DFT results

formula; space group; system; method; volume [Å³ per atom]; measured
ordered AlP0.5As0.5; P3m1; -; GFN1-xTB (tight binding); 21; -
NbBiNaKO6; Pmmm; -; DFT (PBE); 14; -
NbV2TiO8; Cmmm; -1.5% axial strain in the [100] direction; CHGNet 0.3.0 (machine-learned potential); 11; -
A-type yttrium oxide; -; under an applied pressure of 10 GPa; DFT (PBE); 13; Y2O3 (Ia-3) at ambient pressure: volume = 14.90 Å³/atom (295 K, diffraction)